Task: estimate the PET-MAD-S 1.6 (machine-learned potential) result for RuWO₅ (space group Amm2, orthorhombic) (remark: without LO-TO splitting).
Answer: ω_max(Γ) 877 cm⁻¹

Q: What does GGA-PBEsol give for the (001) surface of Sr3SiO (space group Pnma) (10.6 Å film)?
A: The ionization energy is 1.88 eV.

Task: estimate the GW (G₀W₀@r2SCAN) result for hexagonal magnesium boron nitride.
Answer: calculated widest gap in the density of states around EF 3.064 eV and calculated HOMO-LUMO energy gap ΔEHL 3.064 eV

Q: What does HSE give for the (100) face of Ta₄MoC₄ (space group I4/m, tetragonal) (13.8 Å thick)?
A: The DOS within ~0.2 eV of EF is 0.295 states/eV per atom.

Task: estimate the r2SCAN+D3(BJ) result for Ga replacing Cd (site 1 of 2) in MgCd₂Sn₃O₆ (space group P1, triclinic) (site fraction 1/4).
Answer: cell parameter a 5.424 Å, cell length b 5.520 Å, c-axis lattice parameter 7.781 Å, average distance from the dopant site to its 4 nearest neighbors 1.990 Å and per-atom volume change ΔV/V0 -2.401 %

Task: estimate the optB86b-vdW result for a thin (110)-oriented layer of BeSnSb₂ (thickness t ≈ 11 Å (ordered-cell indices)).
Answer: work function Φ 4.72 eV

Q: What does GGA-PBEsol give for the (10-10) face of Y₆MnSn₂ (space group P-62m, hexagonal) (20.9 Å thick)?
A: The work function Φ is 3.20 eV.

Q: What does mBEEF give for Pd₉AgSn₂ (space group P4/mmm, tetragonal)?
A: The DOS within ~0.4 eV of EF is 0.742 states/eV per atom.

Task: estimate the N12 result for PbCd2ZnSe4 (space group Cm) (remark: doubtful: the gap is so narrow that the bands may be inverted).
Answer: directional harmonic mean hole mass ⟨1/mh*⟩⁻¹ 0.491 m_0

Q: What does PBEsol+D3 give for Ba₃Pb₅O₈ (space group I4mm, tetragonal)?
A: The directional harmonic mean hole mass ⟨1/mh*⟩⁻¹ is 1.797 m_0.

Task: estimate the GGA-PBEsol result for Ge3Si2C (space group I-4m2).
Answer: DOS within ~0.2 eV of EF 0.058 states/eV per atom, shear modulus (VRH average) 63.75 GPa, Young's modulus (Voigt–Reuss–Hill average) 157.2 GPa, elastic tensor component C11 181.9 GPa, elastic tensor component C12 45.19 GPa and elastic tensor component C13 64.42 GPa

Q: What does r²SCAN give for the (010) face of Ti₄Ir₃ (space group P-1, triclinic) (11.5 Å thick)?
A: The DOS within ~0.2 eV of EF is 0.800 states/eV per atom.

Q: What does r2SCAN+D3(BJ)-ATM give for the (100) face of Mg₂Rh₂Zn (space group P4/mbm, tetragonal) (12.9 Å thick) (remark: doubtful)?
A: The DOS within ~0.2 eV of EF is 0.330 states/eV per atom.

Task: estimate the HSE12s result for Sn replacing vanadium in TiVMo₂N₄ (space group P3m1, trigonal) (site fraction 1/4) (remark: doubtful: the cells may differ in a second way, such as a distortion that only some of them made, so their differences needn't come from the stated change).
Answer: DOS within ~0.4 eV of EF 0.305 states/eV per atom

Q: What does HSE give for a neutral Co vacancy in WCoNi₂ (space group I-4m2, tetragonal) (32-atom host supercell, chemical potentials taken from the elemental phases) (remark: doubtful: it includes the strain energy of another functional's geometry)?
A: The E_form is 1.42 eV.

Task: estimate the HSE result for the (001) face of TaPd₃ (space group P2₁/m, monoclinic) (9.0 Å thick).
Answer: DOS within ~0.2 eV of EF 0.561 states/eV per atom

Q: What does GGA-PBEsol give for the (001) face of ZnSiO₃ (zinc metasilicate) (space group Pnma, orthorhombic) (9.6 Å thick)?
A: The surface energy σ is 1.28 J/m2.

Q: What does r²SCAN give for the (110) face of ZrTiFe₂ (space group P4/mmm, tetragonal) (10.7 Å thick) (remark: doubtful)?
A: The calculated electronic band gap is 0.00 eV.

Task: estimate the GGA-PBEsol result for LiPF₆ (lithium hexafluorophosphate) (space group Fm-3m, cubic).
Answer: E_f -2.79 eV atom⁻¹
Experimentally, LiPF6 (R-3) has a formation enthalpy of -2296 kJ/mol (298.15 K).

Q: What does GGA-PBEsol give for VFe2Pt2 (space group C2/m) (remark: doubtful)?
A: The minimum optical phonon frequency ω_min at the Γ point (imaginary modes negative) is 127.5 cm⁻¹.

Q: What does DD-r2SCANH give for Sb replacing P (site 3 of 4) in In₂PAs (space group P3m1, trigonal) (site fraction 1/12)?
A: The calculated widest gap in the density of states around EF is 0.856 eV and the calculated HOMO-LUMO energy gap ΔEHL is 0.856 eV.

Task: estimate the DFT-LDA result for the (110) face of SrPbSe₂ (space group P4/mmm, tetragonal) (9.2 Å thick) (remark: doubtful: it includes the strain energy of another functional's geometry).
Answer: surface energy σ 0.35 J/m2

Task: estimate the GGA-PBEsol result for MgAl₂ (space group Fddd, orthorhombic).
Answer: DOS within ~0.4 eV of EF 0.425 states/eV per atom

Task: estimate the rev-vdW-DF2 result for a neutral Se vacancy in TiMo3S6Se2 (space group Pmm2) (48-atom cell).
Answer: DOS within ~0.4 eV of EF 0.395 states/eV per atom